DFT results

We ran HSE06 on NbO [Pm-3m] (+1% biaxial strain in the (110) plane) and found that its density of states within about 0.2 eV of the Fermi level is 0.233 states/eV per atom, its energy relative to the unstrained cell is 4.000 meV/atom and its mean in-plane stress, positive in tension is 5.217 GPa.
When AuNiAgIn intermetallic [F222] is calculated with HSE06, the density of states within about 0.4 eV of the Fermi level is 0.335 states/eV per atom, the highest zone-centre vibration of the computed cell is 186.0 cm⁻¹ and the energy of mixing from AuAg2In and AuNi2In in the I-4m2 structure is 56.79 meV/atom.
We ran LDA on Ga<sub>4</sub>Al<sub>3</sub>Sb<sub>4</sub>As<sub>3</sub> [R3m] and found that its theoretical band gap is 0.00 eV.
We ran HSE06+D3 on CaClI [C2/m] (-3% [001] uniaxial strain) and found that its lattice constant a is 14.31 Å, its lattice constant b is 4.362 Å, its lattice constant c is 7.200 Å, its density is 3.178 g/cm³, its mean distance to the nearest neighbour is 2.851 Å and its shortest distance from Ca to its first shell of neighbours is 2.723 Å.
In the lab, unstrained Si (Cmcm) shows a smallest direct gap of 1.51 eV (single crystal, optical absorption). We ran HSE06 on open-framework silicon (Si24) [Cmcm] (-0.5% equibiaxial strain in (010)) and found that its theoretical smallest direct gap is 1.093 eV, its energy relative to the unstrained cell is 0.631 meV/atom and its mean in-plane stress, positive in tension is -0.938 GPa.
When scandium gallium indium nitride (Sc<sub>2</sub>Ga<sub>2</sub>InN<sub>5</sub>) [Immm] is calculated with SevenNet-0 (machine-learned potential), the formation energy is -0.73 eV/atom.
When MgGaPO [Pca2<sub>1</sub>] is calculated with PBEsol, the volume is 15.9 Å³/atom.
When BaGeF<sub>4</sub> [P4/mmm] is calculated with PBEsol (remark: doubtful: the cell is unstable against strain in DFT), the bulk modulus is 75 GPa.